C10H4N2S2 (P-1): theory against experiment

Volume: calculated: rVV10 12.3 Å³/atom; HSE06+D3 12.93 Å³/atom; HSE06+D3(BJ) 12.48 Å³/atom; PET-OMAD-S+D3(BJ) (machine-learned potential) 11.67 Å³/atom; r2SCAN+rVV10 12.2 Å³/atom; r2SCAN+D3(BJ) 12.32 Å³/atom; DFT (LDA) 11.01 Å³/atom | experiment: 12.78 Å³/atom (173 K, diffraction)